Simulation summary

Compound & Symmetry & System & Theory & Result & lab value \\
\hline
Pb3SO6 & P21/m & - & rev-vdW-DF2 & a-axis lattice constant 7.174 Å; length of lattice vector b 5.812 Å; lattice constant c 8.138 Å; D_calc 7.530 g/cm3; average distance from each atom to its closest neighbor 1.879 Å; ∠(a, c) of the conventional cell 103.0 ° & a = 7.168, b = 5.771, c = 8.036 Å (diffraction, on the paper's own axes), density 7.6 g/cm³ (β, monoclinic) \\
LuGe2 & Cmmm & - & r2SCAN & a-axis lattice constant 3.876 Å; length of lattice vector b 15.74 Å; lattice constant c 3.943 Å; D_calc 8.841 g/cm3; average distance from each atom to its closest neighbor 2.732 Å; minimum first-shell coordination distance d_min of Ge 2.520 Å & - \\
MoRh9 & P-6m2 & - & PBEsol & a-axis lattice constant 2.702 Å; lattice constant c 21.68 Å; D_calc 12.38 g/cm3; average distance from each atom to its closest neighbor 2.658 Å & - \\
Co2Sn & P63/mmc & at a pressure of 10 GPa & PBEsol & a-axis lattice constant 4.160 Å; lattice constant c 5.041 Å; D_calc 10.40 g/cm3; average distance from each atom to its closest neighbor 2.441 Å; mean first-shell distance at the Co site 2.644 Å & Co2Sn (P63/mmc) at ambient pressure: a = 4.109, c = 5.18 Å (diffraction) \\